Simulation summary

Ag1 Co1 Ni1 Sb4 [C2/m, #12] was studied in AM05, where its DOS near E_F (about ±0.4 eV) equals 0.558 states/eV per atom. Ba1 Mn1 O8 S2 [R-3, #148] was studied in PBEsol+DMFT, where its calculated energy band gap equals 6.38 eV. Ta7Co6 [R-3m] (+1% biaxial strain in the (0001) plane) was studied in r²SCAN, where its DOS near E_F (about ±0.4 eV) equals 0.967 states/eV per atom, its energy difference ΔE with respect to the unstrained lattice equals 3.695 meV per atom and its mean in-plane stress σ_∥ (positive = tensile) equals 4.280 GPa. Within MACE-MPA-0 (machine-learned potential), Ag1 Co4 Ir1 Ti2 [P4/mmm, #123] is found to have a G_VRH of 92.40 GPa, a VRH Young's modulus of 241.1 GPa, an elastic constant C11 of 297.9 GPa, an elastic constant C12 of 130.6 GPa, an elastic constant C13 of 181.1 GPa and an elastic constant C33 of 274.5 GPa. Ag1 Au2 Ni3 Sn2 [Amm2, #38] was studied in PET-OMat-S (machine-learned potential), where its B_0 equals 109 GPa. ScSbRu2O6 [C2/m] was studied in r²SCAN, where its calculated energy band gap equals 0.00 eV. Within GGA-PBEsol, orthorhombic perovskite FeTiO3 (remark: not the ground state) is found to have a V/N of 9.8 A^3/atom. In experiments on FeTiO3 (R-3), the volume is 10.53 Å³/atom (diffraction). Ge5S2Se8 [C2/m] was studied in DFT-LDA, where its DOS near E_F (about ±0.4 eV) equals 0.321 states/eV per atom.